Computed values

A neutral Mo-on-S antisite (next to 3 Mo) in TaMoS4 in P-6m2 (24-atom cell) was studied in LAK, where its density of states within about 0.4 eV of the Fermi level equals 0.334 states/eV per atom. Within PET-MAD-S 1.6+D3(BJ) (machine-learned potential), monoclinic Bi3SbTe6 in Pm, No. 6 is found to have a volume of 34.5 Å³ per atom. The B_Al⁰ defect in rhombohedral AlBN2 in R3m, No. 160 (28-atom cell, from the pure elements) was studied in rSCAN (remark: doubtful: it includes the strain energy of another functional's geometry), where its formation energy equals 0.28 eV. copper(001) (3.6 Å film) was studied in DFT (PBEsol), where its surface energy equals 1.78 J/m². In experiments on Cu (Fm-3m), the mean surface energy is 1.78 J/m². rhombohedral Pb5S3Se2(11-20) in R-3m, No. 166 (4.2 Å film) was studied in DFT (PBE), where its calculated smallest direct gap equals 1.669 eV. Within PET-OMat-S (machine-learned potential), wurtzite AlSb in P63mc is found to have a volume of 30.2 Å³ per atom. Experimentally, AlSb (F-43m) has a volume of 28.86 Å³/atom (diffraction). Within r2SCAN meta-GGA, hexagonal CrNbGe(10-10) in P-62m, No. 189 (5.8 Å film) (remark: doubtful: it includes the strain energy of another functional's geometry) is found to have a surface energy of 2.62 J/m². hexagonal NbZrN2(11-20) in P-6m2, No. 187 (4.6 Å film) was studied in DFT (PBE), where its work function equals 3.66 eV. Within DFT-LDA, rhombohedral Sn2ZnCdO6 in R3, No. 146 is found to have a lattice constant a of 5.371 Å and a lattice constant c of 14.21 Å. titanium(III) nitride(001) (10.6 Å film) was studied in DFT (PBE), where its work function equals 2.91 eV. In experiments on TiN (Fm-3m), the work function is 3.74 eV. Within r2SCAN+D4, monoclinic In5SiGa2Te2Se6 in Cm, No. 8 (middle pair) (remark: doubtful: it includes the strain energy of another functional's geometry) is found to have an interaction energy of the pair (negative for attraction) of -0.303 eV. Within BLYP, orthorhombic Mo2Ta3(010) in Fmmm, No. 69 (6.9 Å film) (remark: doubtful: it includes the strain energy of another functional's geometry) is found to have a surface energy of 2.07 J/m².